A neutral As_Ga center (site 2 of 2) in Ga2AlAs3 [P3m1] (biaxially strained by +3% in the (0001) plane ({111} in cubic notation), cell of 24 atoms) was studied in DFT-PBEsol, where its average nearest-neighbor outward relaxation at the defect site equals 0.087 Å and its maximum host-atom displacement equals 0.120 Å.
Within DFT-PBE, Be4TeSe3 [P-43m] (remark: doubtful: it includes the strain energy of another functional's geometry) is found to have an enthalpy of mixing ΔH_mix from the F-43m end members BeTe and BeSe of 31.00 meV atom⁻¹.
The (10-10) surface of Fe2P-type Pt2Ge [P-62m] (11.9 Å film) was studied in DFT-PBE, where its WF equals 5.0 eV.
Within MACE-MPA-0 (machine-learned potential), MoW2O9 [P-3m1] (remark: doubtful: the cell and its end members may not have kept one structure) is found to have an enthalpy of mixing ΔH_mix from the Pm-3m end members WO3 and MoO3 of 0.109 meV atom⁻¹.
A Cu_Pd center in delafossite PdCoO2 [R-3m] (25% Cu substitution) was studied in DFT-PBEsol, where its a-axis length equals 2.808 Å, its lattice parameter c equals 17.52 Å, its average of the 2 shortest interatomic distances from the doping site equals 1.918 Å and its atomic volume change ΔΩ/Ω0 equals -1.025 %.
Fe3Si(110) [Fm-3m] (d_slab = 7.8 Å) was studied in BLYP, where its electronic density of states near the Fermi level (within about 0.2 eV) equals 0.879 states/eV per atom, its spin polarization near the Fermi level equals -33.41 % and its largest single-site spin moment (m_max) equals 2.599 μ_B.
TaNbN [P31m] was studied in PET-MAD-S 1.6 (machine-learned potential), where its bulk elastic modulus equals 229 GPa.
A (001) slab of Sr2CuO4 (≈12-Å-thick layer with the outermost Sr substituted by Ca, indices in the ordered crystal's lattice basis) was studied in DFT-PBEsol, where its spin polarization near the Fermi level equals -13.37 % and its largest single-site spin moment (m_max) equals 0.035 μ_B.
Within PBE+D3(BJ), the (11-20) surface of In2NP [P3m1] (7.8 Å film) is found to have an electron affinity (EA) of 4.6 eV.
Within r2SCAN+D4, In3P2As(100) [Imm2] (d_slab = 4.2 Å) is found to have an electron affinity (EA) of 3.5 eV.
An As_Ge center (site 3 of 6) in SiGe [Cm] (on 1 of 18 sublattice sites) was studied in DFT-r2SCAN (remark: doubtful), where its ΔE_sub equals 0.4 eV.
A neutral V_Se center in Ge3SSeTe [P3m1] (24-atom cell, chemical potentials of the pure elements) was studied in DFT-PBE (remark: doubtful: it includes the strain energy of another functional's geometry), where its formation energy E_f equals 1.8 eV.
Sr3ZrHfTiO9 [Amm2] was studied in DFT-r2SCAN, where its ΔEf equals -3.6 eV atom⁻¹.
A neutral V_Ga center in beta-GaS [P6_3/mmc] (in the gallium-rich limit, using a cell of 32 atoms) was studied in DFT (LDA) (remark: doubtful: it includes the strain energy of another functional's geometry), where its formation energy E_f equals 3.6 eV.
Within B3LYP, a neutral Sn vacancy in Na4SnO4 [P-1] (36-atom cell) is found to have a calculated energy gap between occupied and unoccupied states of 2.496 eV, a total spin magnetic moment of the cell of 4 μ_B and a largest single-site spin moment (m_max) of 0.894 μ_B.
ZrLi(100) [P4/nmm] (d_slab = 6.0 Å) was studied in DFT (LDA) (remark: doubtful: it includes the strain energy of another functional's geometry), where its surface energy equals 1.3 J/m^2.
PtIrSi2(100) [Pmn2_1] (d_slab = 7.1 Å) was studied in PBE+rVV10L, where its electronic density of states near the Fermi level (within about 0.4 eV) equals 0.442 states/eV per atom.
Fe2RhCo [P4/mmm] was studied in DFT-PBEsol, where its electronic density of states near the Fermi level (within about 0.2 eV) equals 0.811 states/eV per atom, its Fermi velocity averaged over the Fermi surface equals 2.944 10⁵ m/s, its spin polarization near the Fermi level equals -63.64 %, its isotropic shear modulus μ (Hill approximation) equals 91.61 GPa, its Young's modulus E in the Hill approximation equals 241.8 GPa and its elastic constant C11 equals 300.3 GPa.
Within DFT-PBEsol, MoP [P6_3/mmc] is found to have a volume per atom of 14 Å^3/atom. Experimentally, MoP (P-6m2) has a volume of 14.35 Å³/atom (diffraction).
wurtzite GaP(11-20) [P6_3mc] (d_slab = 7.7 Å) was studied in RPBE+D3 (remark: doubtful: it includes the strain energy of another functional's geometry), where its surface energy equals 0.8 J/m^2. Experiment gives GaP (zinc-blende, F-43m) a surface energy of 1.9 J/m² ((110) face).
Within SCAN, PtPdNi2Si4 [Pm] is found to have an electronic density of states near the Fermi level (within about 0.4 eV) of 0.239 states/eV per atom.
Within PBE+D3(BJ), an atomically thin sheet of 2H-PbI2 (1 monolayer) is found to have a mean nearest-neighbour (NN) spacing of 3.244 Å, a distance between the outermost atomic planes of 3.813 Å and an a-axis length of 4.545 Å.
Na3LiNb4O12 [R3] was studied in SevenNet-l3i5 (machine-learned potential), where its vt (polycrystal) equals 2.458 km s⁻¹ and its elastic-constant Debye temperature TD equals 356.9 K.
Within DFT-PBEsol, YAgTe2(100) [P-42_1m] (d_slab = 3.5 Å) is found to have a mean nearest-neighbour (NN) spacing of 2.722 Å, a slab thickness between the outermost nuclei of 2.966 Å and a minimum distance between any two atoms of 2.603 Å.
Within DFT-PBE, Hg substituting for Ga in GaAl2N3 [Cmc21] (1 in 4) is found to have a ΔE_sub of 5.3 eV.
tetragonal ZrO2(100) (d_slab = 9.0 Å) was studied in SevenNet-l3i5 (machine-learned potential), where its surface energy equals 1.3 J/m^2. Measurements on ZrO2 (tetragonal, P42/nmc) find a mean surface energy of 0.9 J/m² (powder, nanostructure, surface enthalpy, nanocrystalline, area from XRD crystallite size, oxide melt solution calorimetry).
Within PBE+D3(BJ), LiBi8InTe14 [P2/m] is found to have a ΔEf of -0.3 eV atom⁻¹.
Ag3CuSn2 [Immm] was studied in DFT-PBEsol, where its volume per atom equals 19 Å^3/atom.
A Zr_Hf center in HfTi4N5 [R-3m] (on 1 of 4 sublattice sites) was studied in DFT-r2SCAN (remark: doubtful), where its ΔE_sub equals 0.0 eV.
Within DFT (LDA), a neutral Sb_As center (site 1 of 5) in In4Ga2As5Sb [P3m1] (supercell of 36 atoms) is found to have a calculated energy gap between occupied and unoccupied states of 0.000 eV.
Within PET-OMAD-S (machine-learned potential), RuGe(110) [Pm-3m] (d_slab = 10.6 Å) is found to have a surface energy of 1.3 J/m^2.
Within DFT-PBEsol, AgCuAl(100) [C2/m] (d_slab = 19.7 Å) is found to have an electronic density of states near the Fermi level (within about 0.2 eV) of 0.308 states/eV per atom.